DFT results

| compound | space group | case | functional | remark | result | observed |
|---|---|---|---|---|---|---|
| Bi5SbSe9 | - | sheet | HSE06@PBE | - | theoretical band gap 1.2 eV | - |
| monoclinic ordered In<sub>0.5</sub>Ga<sub>0.5</sub>As<sub>0.75</sub>Sb<sub>0.25</sub> | Cm, monoclinic | -3% (001) biaxial strain | PBEsol | - | atomic volume 26 Å³ per atom | - |
| cassiterite (SnO<sub>2</sub>) | - | - | SevenNet-l3i5+D3(BJ) (machine-learned potential) | - | atomic volume 12 Å³ per atom | volume = 11.92 Å³/atom (diffraction) |
| hexagonal La<sub>2</sub>Ni<sub>2</sub>I | P-6m2, hexagonal | -2.25% (11-20) biaxial strain | MACE-MPA-0 (machine-learned potential) | - | atomic volume 26 Å³ per atom | - |
| monoclinic ordered PtNi<sub>3</sub>Ge<sub>0.5</sub>Si<sub>3.5</sub> | Pm, monoclinic | at a pressure of 15 GPa | PBE | - | mean density of states in a window of roughly ±0.4 eV centred on E<sub>F</sub> 0.272 states/eV per atom | - |
| 2H-WSe<sub>2</sub> | P6<sub>3</sub>/mmc, hexagonal | under biaxial strain of -3.6% in the (0001) plane, other dimensions fixed | r2SCAN+D3(BJ)-ATM | without LO-TO splitting | highest optical phonon frequency at Γ 320 cm^-1 | unstrained WSe2 (P63/mmc): highest zone-centre phonon = 310 cm⁻¹ (resonant Raman scattering) |
| rhombohedral Y<sub>3</sub>LuO<sub>6</sub> | R3, rhombohedral | +3.6% (0001) biaxial strain | MACE-MPA-0 (machine-learned potential) | - | atomic volume 15 Å³ per atom | - |
| monoclinic SbTaF<sub>8</sub> | P2/m, monoclinic | - | LDA | - | theoretical smallest direct gap 2.487 eV | - |
| W4S5Se3 | Cm | - | PBE+D3(BJ) | - | length of lattice vector a 25.41 Å; cell length b 3.199 Å; cell parameter along the c axis 5.539 Å; density ρ 8.557 g/cc; average distance from each atom to its closest neighbor 2.439 Å; lattice parameter β (conventional cell) 102.6 ° | - |
| orthorhombic ordered W<sub>0.75</sub>Mo<sub>0.25</sub>O<sub>3</sub> | Pmm2, orthorhombic | under biaxial strain of -4.5% in the (001) plane, other dimensions fixed | PBE | doubtful: the gap is so narrow that the bands may be inverted | CBM effective mass 0.24 mₑ | - |
| GaTe | - | nanosheet, biaxial strain ε<sub>∥</sub> = +6% | SevenNet-l3i5+D3(BJ) (machine-learned potential) | without LO-TO splitting | highest optical phonon frequency at Γ 244 cm^-1 | - |
| tetragonal MnAlSn | P4/nmm, tetragonal | - | SevenNet-l3i5 (machine-learned potential) | - | compression modulus 65 GPa | - |
| trigonal GeSi<sub>2</sub> | P-3m1, trigonal | -3.6% (0001) biaxial strain | r2SCAN | - | atomic volume 20 Å³ per atom | - |
| orthorhombic TiTaW<sub>2</sub>Co<sub>12</sub> | Amm2, orthorhombic | +1.5% (001) biaxial strain | PBEsol | - | atomic volume 11 Å³ per atom | - |
| Ba3HfTi2O9 | Cmmm | - | PBEsol | without LO-TO splitting | highest optical phonon frequency at Γ 755 cm^-1 | - |
| α-Sn | Fd-3m | - | PBE | - | density ρ 5.347 g/cc; average distance from each atom to its closest neighbor 2.882 Å; length of lattice vector a 6.656 Å; shortest Sn–X distance (X any atom) 2.882 Å | density = 5770 kg/m³ (grey, 298 K), a = 6.49 Å (293 K, semiconducting tin) |